Calculated properties

Q: What does GGA-PBEsol give for NaBS2 (sodium metathioborate) [P21/c]?
A: The V/N is 24.9 A^3/atom.
As measured, NaBS2 (R-3c) has a volume of 20.65 Å³/atom (diffraction).

Q: What does GGA-PBE give for a neutral interstitial H atom (H_i) in PdAuSn8 [C2] (30-atom host supercell)?
A: The maximum atomic displacement in the host lattice is 0.383 Å.

Q: What does LDA give for Ga2Al2SbAs3 [Pm]?
A: The V/N is 23.7 A^3/atom.

Q: What does GGA-PBEsol give for a neutral Pt vacancy (VPt) in CoPt2Cu [Pmmm] (32-atom host supercell)?
A: The mean radial shift ⟨Δr⟩ of the defect's first neighbours (negative if inward) is -0.051 Å and the maximum atomic displacement in the host lattice is 0.093 Å.

Q: What does PBE+rVV10L give for the (001) B20 cobalt monogermanide surface (9.3 Å thick film)?
A: The work function φ is 4.55 eV.

Q: What does LDA give for the (101) beta-copper tetraiodomercurate surface [I-42m] (16.7 Å thick film) (remark: doubtful: it includes the strain energy of another functional's geometry)?
A: The γ_surf is 0.17 J m⁻².

Q: What does GGA-PBEsol give for L12 Pd3Pt?
A: The Debye characteristic temperature from elastic data is 275.2 K.

Q: What does r²SCAN give for a neutral N vacancy (VN) (next to 4 In and 2 Y) in Y3ScIn2N6 [Pmmm] (24-atom simulation cell, with respect to the elemental phases)?
A: The defect formation energy is 1.72 eV.

Q: What does SevenNet-0 (machine-learned potential) give for neutral antisite Si on the Ge sublattice (SiGe) (site 1 of 2) in Ge2SiN4 [P21/m] (28-atom simulation cell, with respect to the elemental phases)?
A: The defect formation energy is -2.35 eV.

Q: What does r²SCAN+rVV10 give for Pb substituting for Al (site 2 of 3) in GaAlP2 [P3m1] (1 in 9) (remark: doubtful: it includes the strain energy of another functional's geometry)?
A: The substitutional energy is 2.78 eV.

Task: estimate the r²SCAN result for TiBiRu2O6 [R3].
Answer: calculated Eg 0.00 eV

Q: What does GGA-PBEsol give for substitutional As on the Sn site (AsSn) in SnGe5 [C2/m] (25% As substitution)?
A: The density of states within about 0.4 eV of the Fermi energy is 0.141 states/eV per atom.

Task: estimate the GGA-PBEsol result for the (010) surface of FeAs2 [Pnnm] (18.0 Å film) (remark: doubtful: it includes the strain energy of another functional's geometry).
Answer: γ_surf 1.64 J m⁻²

Q: What does GGA-PBEsol give for Zr3W2Si3 [P63/mcm]?
A: The density of states within about 0.4 eV of the Fermi energy is 0.537 states/eV per atom.

Q: What does GGA-PBEsol give for the (11-20) RuPt surface [P-6m2] (6.9 Å thick film)?
A: The calculated Eg is 0.00 eV.

Q: What does PBE+D3 give for Bi3Se4 [R-3m]?
A: The V/N is 29.3 A^3/atom.
Measurements on it find a volume of 29.67 Å³/atom (diffraction).

Task: estimate the r²SCAN result for chalcopyrite silver aluminum ditelluride.
Answer: V/N 30.6 A^3/atom
When it is measured, the volume is 29.31 Å³/atom (diffraction).

Q: What does HSE06@PBE give for LiNCO [Cm]?
A: The calculated Eg is 6.19 eV.

Task: estimate the HSE06@PBE result for I substituting for Se in pyrite-type ZnSe2 [Pa-3] (1 in 16).
Answer: calculated largest Eg near the Fermi energy 0.863 eV, calculated energy separation between the highest filled and lowest empty states 0.863 eV, net spin magnetisation per cell 0.999 μB and largest local spin magnetic moment μ_spin 0.242 μB

Task: estimate the GGA-PBE result for substitutional Cd on the Tl site (CdTl) in Sr2TlAsI2 [P-6m2] (ε_biaxial = +0.75%, strain plane (0001) in the ordered-cell basis, doping level 1/4).
Answer: a 4.601 Å, lattice constant c 13.07 Å, doped-site bond distance d_avg, averaged over the 6 nearest neighbours 3.736 Å and volumetric strain based on volume per atom 1.264 %

Task: estimate the GGA-PBE result for Sb substituting for Si in CoNi3Si8 [Pm-3m] (1 in 16).
Answer: substitutional energy 1.90 eV

Task: estimate the rev-vdW-DF2 result for the (001) W2MoSi6 surface [Fmmm] (13.6 Å thick film).
Answer: density of states within about 0.2 eV of the Fermi energy 0.404 states/eV per atom

Q: What does GGA-PBEsol give for the (110) PtNiSi surface [F-43m] (3.9 Å thick film)?
A: The γ_surf is 1.82 J m⁻².

Q: What does LDA give for PdSe2 [Pa-3]?
A: The density of states within about 0.4 eV of the Fermi energy is 0.551 states/eV per atom.